According to r²SCAN+rVV10, orthorhombic SnNiS (space group Pca21) has a G of 67 GPa and a Young's modulus E of 167 GPa.
According to r²SCAN, trigonal BaGeTeO6(0001) surface (space group P312) has a H2O adsorption energy of -1.12 eV.
In the lab, Cu3V2O8 (P-1) shows a bulk modulus of 52 GPa (high-pressure synchrotron X-ray diffraction). At the r²SCAN level, alpha-Cu3V2O8 (space group P-1) shows a bulk modulus K of 66 GPa.
At the r²SCAN level, hexagonal Y4GeN3(21-30) surface (space group P63/mmc) shows an adsorption energy of the undissociated H2 molecule with the r²SCAN meta-GGA of -0.22 eV.
At the a hydrogen-like model (on r²SCAN's band mass) level, the Ga_{i} defect in tetragonal ZnBeGe2As4 (space group I-42m) (remark: a hydrogen-like estimate) shows a donor level below the CBM of 0.01 eV and an energy separation between the deepest defect level and the nearest band edge of 0.01 eV.
According to r²SCAN, rhombohedral Ag6Pt (space group R-3m) has an average volume per atom of 17.0 Å3/atom.
At the r²SCAN level, CeZrSb (space group I4/mmm) shows a formation energy from the elements of -0.89 eV atom⁻¹.
At the HSE level, trigonal Cs3TlTe2O6 (space group P-3) shows a calculated band gap of 3.69 eV.
At the r²SCAN level, orthorhombic Ni2MgP(100) surface (space group Pnma) (spin-unpolarized) shows a WF of 3.31 eV.
At the r²SCAN level, cubic Al2Pd6Gd3 (space group Im-3m) shows a maximum local magnetic moment of 7.16 μB, a volume magnetization μ_0M of 1.24 T, an absolute DOS spin polarization at E_F of 11 % and an energy of the lowest non-ferromagnetic order relative to the ferromagnetic state of 18 meV per magnetic atom.
According to r²SCAN, monoclinic In16Ti47Sb (space group Cm) (remark: the magnetic order is undecided) has a maximum local magnetic moment of 1.06 μB, a volume magnetization μ_0M of 0.02 T and an absolute DOS spin polarization at E_F of 8 %.
At the r²SCAN level, orthorhombic Mn2B3(131) surface (space group Cmcm) shows an adsorption energy of the undissociated H2O molecule with the r²SCAN meta-GGA of -0.70 eV.
According to r²SCAN, tetragonal Zn3CuPd (space group I4mm) has a D_calc of 9.09 g cm⁻³, a formation energy with respect to competing phases of 39 meV/atom, an E_coh per atom of 2.76 eV atom⁻¹ and a density of states at the Fermi level of 0.25 per eV per atom.
According to r²SCAN, tetragonal Sn3InSc2 (space group I41/amd) has a Wulff shape elongation of 1, a degree of flatness of the equilibrium particle shape of 1.2, a fraction of the Wulff shape covered by the predominant {hkl} family of 27 %, an average surface energy of the equilibrium crystal shape of 0.87 J m⁻², a formation energy at a particle size of 5 nm of -0.327 eV atom⁻¹ and a particle sphericity from the Wulff construction of 0.95.
According to HSEsol, orthorhombic SnCa2Se4 (space group Cmmm) has a calculated band gap of 1.18 eV.
At the r²SCAN level, hexagonal Sr3CoC3N3 (space group P63/m) shows a formation energy from the elements of -0.73 eV atom⁻¹.
In experiments on SnZnAs2 (I-42d), the volume is 25.04 Å³/atom (diffraction). According to HSEsol, chalcopyrite SnZnAs2 (space group I-42d) has an average volume per atom of 24.7 Å3/atom.
According to r²SCAN, tetragonal CdY2Ge2 (space group P4/mbm) has an average volume per atom of 22.4 Å3/atom.
At the r²SCAN+D4 level, tetragonal Hf2SiAsTe2 (space group P-4m2) shows a G of 33 GPa and a Young's modulus E of 80 GPa.
At the r²SCAN level, hexagonal V3SiC2 (space group P63/mmc) shows a D_calc of 5.43 g cm⁻³, a formation energy with respect to competing phases of 63 meV/atom, an E_coh per atom of 6.22 eV atom⁻¹ and a density of states at the Fermi level of 0.64 per eV per atom.
At the r²SCAN+rVV10 level, rhombohedral ZnC2S2O6F6(0001) surface (space group R-3) shows an EA (semi-local DFT) of 1.25 eV and an ionization energy (IE) calculated with a semilocal XC functional of 7.95 eV.
According to r²SCAN, hexagonal Ga3Gd (space group P63/mmc) has a formation energy of the most stable exchange antisite pair of 3.25 eV.
At the r²SCAN+rVV10 level, Ba2ZnSb2 (space group Ibam) shows a calculated band gap of 0.56 eV.
According to GGA-PBEsol, Sc5Te4 (space group I4/m) has a formation energy from the elements of -1.05 eV atom⁻¹.
At the r²SCAN+rVV10 level, orthorhombic ZrAsSe (space group Immm) shows a formation energy from the elements of -1.31 eV atom⁻¹.
At the r²SCAN+rVV10, against HSE06's band edges level, the As_{Se} defect in orthorhombic HgSrSiSe4 (space group Ama2) shows an energy separation between the deepest defect level and the nearest band edge of 0.80 eV, an acceptor level above the VBM of 0.80 eV, a classical capture barrier of 0.71 eV and an acceptor-related emission peak energy of 1.11 eV.
At the band alignment (HSE06, as a correction to r²SCAN+rVV10) level, monoclinic CoLaN3(001) surface (space group C2/m) (remark: about 1.4 eV more on a face of like energy) shows a conduction-band discontinuity with respect to InP (HSE06 hybrid functional, lowest-energy surface) of 0.58 eV.
At the r²SCAN+rVV10 level, orthorhombic SbBF8 (space group Cmcm) shows a formation energy from the elements of -2.63 eV atom⁻¹.
At the r²SCAN+U level, FeWO4 (space group P-1) shows a calculated band gap of 1.86 eV.
According to r²SCAN+rVV10, LiZr5Te10 (space group P-1) has an average volume per atom of 29.6 Å3/atom.
According to r²SCAN, the (012) surface of PbAlO(BO3) (space group Pnma) has a surface energy γ of 0.78 J m⁻².
At the r²SCAN+rVV10 level, trigonal CdNa2S2 (space group P3m1) shows a formation energy from the elements of -1.08 eV atom⁻¹.